## 3R-tungsten disulphide
vdW-DF-C09 results
mean atomic volume: 17.4 A^3/atom
lab value: volume 17.74 Å³/atom (diffraction)

## VNb3N4 (R-3m), at 15 GPa
DFT (PBEsol) results
mean atomic volume: 9.6 A^3/atom

## orthorhombic Ti₂NF₂Cl (Pmmm, orthorhombic), -2% [010] uniaxial strain
DFT (PBEsol) results
mean atomic volume: 13.0 A^3/atom

## monoclinic Cd₄HgZnS₆ (Cm, monoclinic), under an applied pressure of 1 GPa
Stillinger-Weber (force field) results
mean atomic volume: 23.6 A^3/atom

## orthorhombic InAgO (Cmme, orthorhombic), under an applied pressure of 15 GPa
DFT (PBEsol) results
mean atomic volume: 15.1 A^3/atom

## cubic PtInGa (F4̄3m, cubic)
DFT (PBE) results
mean atomic volume: 20.4 A^3/atom

## monoclinic PdAg₂Cu₃Sn₂ (Pm, monoclinic), -0.8% [100] uniaxial strain
DFT (LDA) results
mean atomic volume: 15.2 A^3/atom

## rhombohedral Al₂PAs (R3̄m, rhombohedral)
GFN1-xTB (tight binding) results
mean atomic volume: 16.8 A^3/atom

## anti-NiAs-type niobium mononitride, initial structure: NiAs type
DFT (PBE) results
mean atomic volume: 10.9 A^3/atom
lab value: volume 10.55 Å³/atom (diffraction)

## monoclinic Ti₂TaNb₃N₆ (Cm, monoclinic)
DFT (PBE) results
mean atomic volume: 10.4 A^3/atom

## PbSnGe2 (P3m1)
DFT (PBE) results
mean atomic volume: 31.5 A^3/atom

## matlockite PbFCl, -4.5% [001] uniaxial strain
PET-OMAD-S (machine-learned potential) results
mean atomic volume: 19.6 A^3/atom
lab value: unstrained PbFCl (P4/nmm): volume 20.40 Å³/atom (diffraction)

## tetragonal Ba₂LaAu₃O₆ (P4/mmm, tetragonal)
MACE-MPA-0 (machine-learned potential) results
mean atomic volume: 18.2 A^3/atom

## PtS2 (P-3m1)
PBE+D3(BJ) results
mean atomic volume: 17.3 A^3/atom
lab value: volume 18.26 Å³/atom (diffraction)

## monoclinic AuPd₃Sn₄ (C2/m, monoclinic)
DFT (PBEsol) results
mean atomic volume: 20.6 A^3/atom

## TiTa (R-3m)
DFT (PBEsol) results
mean atomic volume: 17.5 A^3/atom